SrIrRhB2 [P2/c], (2,2) superlattice; PBEsol+DMFT; largest lasting moment of a d shell in the paramagnet 0.040 μB; largest instantaneous moment of a d shell 1.201 μB; mass enhancement of the quasiparticles 1.020
Hf2Ni3CuGa2 [P3m1]; PET-OMat-S (machine-learned potential); volume 15 Å³/atom
TaMo3 [Immm]; GGA-PBEsol; volume 16 Å³/atom
MgPb2SnSe2S2 [P2_1/m], (2,2) superlattice; SCAN+rVV10; calculated band gap 0.6 eV
SnPbBiSbO4Cl2 [Amm2], 1 + 1 superlattice; r²SCAN; volume 19 Å³/atom
SmScAs2 [R-3m]; PET-OMat-S (machine-learned potential); energy of formation -1.4 eV/atom
GeSeS [Pc], 1 + 1 superlattice; MACE-MPA-0+D3(BJ) (machine-learned potential); volume 26 Å³/atom
B2 RhAl [Pm-3m]; MACE-MPA-0 (machine-learned potential); energy of formation -1.1 eV/atom; vs expt.: formation enthalpy -212.7 kJ/mol (powder, direct synthesis calorimetry)
Ti2ZnO [Cmcm]; r²SCAN; density 5.862 g/cm³; mean distance to the nearest neighbour 2.178 Å; lattice constant a 2.914 Å; lattice constant b 16.84 Å; lattice constant c 4.089 Å; mean distance from O to its 6 nearest neighbours 2.131 Å
Au8CuAgIn2 [Pmmm], 1 + 1 superlattice; HSE12s; calculated band gap 0.0 eV
SrMgO4 [C2]; TASK; hole mass (harmonic mean over directions) 1.998 m_e
TaPd5 [C2/m]; r²SCAN; volume 15 Å³/atom